crystal  symmetry  system  method  remark  result  measured
wurtzite CdS  P6₃mc, #186  (112̄0) surface plane, 12.6 Å film  PBEsol  -  ionisation energy 6.08 eV  CdS (P63mc): ionisation energy = 7.26 eV (photoemission)
Zn₂HgS₂Se  P3m1, #156  Hg-site Au (next to 1 S and 3 Se), 1 in 6  r²SCAN  doubtful: the moment doesn't fit the electron count, so bands are partly filled on this k-mesh  total magnetic moment per cell 0.556 Bohr magnetons; maximum spin magnetic moment on a single atom 0.075 Bohr magnetons  -
CdZnSe2  P3m1  (11-20) surface, 6.2 Å film  HSE06@PBE  -  theoretical lowest direct band-gap energy E_dir 2.785 eV  bulk CdZnSe2 (alloy, F-43m): band gap = 2.1 eV (experimental value quoted from Adachi's 2009 compilation)
Hg₃Cd₂Te₅  R3m, #160  -  PBEsol  -  theoretical energy gap between occupied and unoccupied states 0.000 eV  -
chalcopyrite ZnSiAs₂  I4̄2d, #122  -  PBEsol+D3(BJ)  -  theoretical band gap 1.08 eV  band gap = 1.7 eV
Pb₅SSe₂Te₂  R3m, #160  (112̄0) surface plane, 6.6 Å film  PBE0  -  theoretical lowest direct band-gap energy E_dir 1.692 eV  -
Ga₃As₂Sb  P3m1, #156  (112̄0) surface plane, 4.1 Å film  PBEsol  -  average distance from each atom to its closest neighbor 2.451 Å; film thickness (nucleus to nucleus) 2.940 Å; minimum interatomic distance 2.415 Å  -
HInO₂  Pmn2₁, #31  (100) surface plane, 4.9 Å film  HSE06@PBE  -  ionisation energy 7.44 eV  -
SnSi3  P-6m2  neutral Sn vacancy, 32-atom cell, Si-rich  LDA  -  energy of formation 2.18 eV  -
AlGa₂InP₄  Aem2, #39  -  PET-OMat-S (machine-learned potential)  -  ΔE_mix vs. Pmm2 Ga₃AlP₄ and Pmm2 In₃AlP₄ 6.254 meV/atom  -
LuInO3  R-3  -  HSE06@PBE  -  theoretical band gap 4.60 eV  -
SnCdTe₃  R3m, #160  (112̄0) surface plane, 8.8 Å film  PBE+D3(BJ)  -  electron affinity χ 4.05 eV  -
GaInNSb  P3m1, #156  -  PET-OMat-S (machine-learned potential)  -  E_form 0.12 eV/atom  -
Cu2ZnSnS4  I-4  neutral Sn-on-Zn antisite, 32-atom cell  PBEsol  doubtful  theoretical largest energy gap near the Fermi level 0.229 eV; theoretical energy gap between occupied and unoccupied states 0.229 eV  -
Ge₁₁Si₃  Cm, #8  Si-site P (site 2 of 3), 1 in 9  GFN1-xTB (tight binding)  -  theoretical energy gap between occupied and unoccupied states 0.000 eV  -
A-type Y2O3  P-3m1  under +1% of biaxial strain in the (0001) plane  HSE06@PBE  -  theoretical largest energy gap near the Fermi level 5.828 eV; theoretical energy gap between occupied and unoccupied states 5.828 eV  unstrained Y2O3 (Ia-3): band gap = 5.6 eV (approximate)
CaZnSnSe4  Aem2  -  PBEsol  -  average electron effective mass 0.23 mₑ  -
B20 FeSi  -  (001) surface plane, 4.4 Å film  PBE  doubtful  work function Φ 4.73 eV  -
BaSrZrTiO6  F-43m  -  PBEsol  -  Voigt–Reuss–Hill shear modulus 99.66 GPa; Young's modulus (Voigt–Reuss–Hill average) 250.9 GPa; highest phonon frequency at q = 0 for the cell used in the calculation 808.0 cm^-1; ν (Hill average) 0.259; polycrystalline longitudinal sound velocity 7.286 km s⁻¹; transverse elastic wave velocity in the polycrystal 4.155 km s⁻¹  -
InGaO3  R-3  -  MACE-MPA-0 (machine-learned potential)  -  V/N 11.5 Å³ per atom  InGaO3 (P63/mmc): volume = 11.42 Å³/atom (diffraction)
SnHfO3  R-3  sheet, 1 layer  LDA  -  ionisation energy 5.61 eV  -
Ga₂NP  P3m1, #156  (112̄0) surface plane, 5.3 Å film  PBE  -  theoretical lowest direct band-gap energy E_dir 1.174 eV  -
orthorhombic CsPbBr3  Pnma  (010) surface, 7.0 Å film  PBE  -  electron affinity χ 3.13 eV  -
NiCo₂Si₆  Immm, #71  (001) surface plane, 22.5 Å film  WC  doubtful: it includes the strain energy of another functional's geometry  γ_surf 1.95 J/m²  -